Computed values

Ti2NbIn (Fm-3m) by r²SCAN+rVV10 -> V/N 17.9 A^3/atom
TiNb2B2 (P4/mbm) by r²SCAN -> V/N 12.3 A^3/atom
SrTi2SnO6 (R3m) by r²SCAN -> V/N 12.3 A^3/atom
Na5SnSb4 (Cmmm) by r²SCAN+rVV10 -> V/N 25.3 A^3/atom
Na2AuP (Cmcm) by optB86b-vdW -> V/N 21.4 A^3/atom
Nb2MoB (Cmcm) by r²SCAN -> V/N 14.1 A^3/atom
NaCuZrS3 (Cmcm) by r²SCAN -> V/N 19.6 A^3/atom
Ca2H3Br (R-3m) by r²SCAN+rVV10 -> V/N 15.5 A^3/atom
WN2H (R3m) by r²SCAN -> V/N 9.8 A^3/atom
PaRu2Ga (P4/mmm) by r²SCAN -> V/N 16.6 A^3/atom
NOCl (nitrosyl chloride) (Pnma) by r²SCAN+D4 -> V/N 20.2 A^3/atom
Ca3SbH(BH4)2 (Pmn2_1), no spin by r²SCAN -> V/N 13.4 A^3/atom
CaMg2Ni2 (I4/mmm) by r²SCAN -> V/N 18.9 A^3/atom
CsSiPTe (C2/m) by r²SCAN+rVV10 -> V/N 35.1 A^3/atom
RbCuMgSe2 (I-4m2) by HSE -> V/N 25.3 A^3/atom
Li8BaAu (Pmmm) by r²SCAN+rVV10 -> V/N 23.1 A^3/atom
Ba6InN2 (P-6m2) by r²SCAN -> V/N 40.8 A^3/atom
Ba2ZnMoO6 (Fm-3m) by r²SCAN -> V/N 13.3 A^3/atom
ScOs2Si2 (I4/mmm) by r²SCAN+rVV10 -> V/N 15.8 A^3/atom
Mo2P3 (Cmc2_1) by r²SCAN -> V/N 14.7 A^3/atom
Tl2C2O4 (thallium(I) oxalate) (P2_1/c) by r²SCAN+rVV10 -> V/N 15.2 A^3/atom [lab value: volume 15.88 Å³/atom (296 K, diffraction)]
Zn2GaTe2Cl3 (C2) by r²SCAN+rVV10 -> V/N 28.1 A^3/atom
cubic perovskite cesium calcium fluoride by HSE -> V/N 18.8 A^3/atom
SrAg2Sn2Te4 (R-3m) by r²SCAN -> V/N 31.1 A^3/atom
LaYS2 (R-3m) by r²SCAN -> V/N 23.2 A^3/atom
RbBiOSe (P4/nmm) by HSE -> V/N 30.1 A^3/atom
CsVI3 (Pm-3m) by r²SCAN+rVV10 -> V/N 37.4 A^3/atom [lab value: CsVI3 (P63/mmc): volume 38.72 Å³/atom (diffraction)]
TlLaSe2 (R-3m) by r²SCAN -> V/N 32.4 A^3/atom
Li4BrCl3 (Pm-3m) by r²SCAN -> V/N 17.7 A^3/atom
In2O2(CN2) (P-3m1) by r²SCAN -> V/N 12.5 A^3/atom
LiMgAgIn (F-43m) by r²SCAN -> V/N 18.3 A^3/atom
Cs2GeI3Br (Cmc2_1) by r²SCAN+rVV10 -> V/N 44.1 A^3/atom